With r2SCAN, we obtain for Ta2OsB2 [P4/mbm] a volume of 12 Å³/atom.
Calculations on Pd2AgGa [I4/mmm] (pair: Ag Ga) with a learned potential, in random cells that it relaxed and DFT didn't yield an ordering energy by a learned potential, in cells that it relaxed and DFT didn't of -3 meV per atom.
Calculations on CuO [P42/mmc] with r2SCAN+rVV10 yield a spin polarisation of a current along its best direction of 0.0 %, a largest altermagnetic splitting of 0.00 eV, a mean altermagnetic splitting of 0.000 eV and a lead of the best altermagnetic order over the best other of -14.7 meV per magnetic atom.
With r2SCAN+U, we obtain for Sr4Sn3VO12 [P1] (remark: the magnetic order is undecided) a largest atomic moment of 0.74 μB, a magnetisation of 0.05 T and a lead of parallel spins over the best other order of 0.0 meV per magnetic atom.
With r2SCAN+U, we obtain for Li3Cr2O5 [P-1] a largest atomic moment of 2.34 μB, a magnetisation of 0.00 T and a lead of parallel spins over the best other order of -11 meV per magnetic atom.
Calculations on IrSCl3 [P21] with r2SCAN+rVV10 yield a density of 4.54 g/cm³, an energy above competing phases of 9 meV/atom and a cohesive energy of 3.57 eV/atom.
Calculations on Rb3TmO3 [C2/m] with r2SCAN yield a volume of 23 Å³/atom.
With rev-vdW-DF2, we obtain for ordered KMg0.5Zn0.5Sb [P-4m2] a net moment of 0.0 μB/atom.
With PBE, we obtain for LaOBr [P4/nmm] a volume of 25 Å³/atom. When it is measured, the volume is 21.07 Å³/atom (diffraction).
Calculations on NaLaTi2O6 [Imma] with PBE yield a net moment of 0.0 μB/atom.
Calculations on Zr2Pd2Sn [P42/mnm] with r2SCAN yield a volume of 19 Å³/atom.
Calculations on Bi2O2(SeO3) [Cc] (gap: HSE06, wavelength: 589, thickness: 500) with an independent-particle absorption spectrum (r2SCAN+rVV10, shifted to HSE06's gap) yield a Abbe number of 21.3.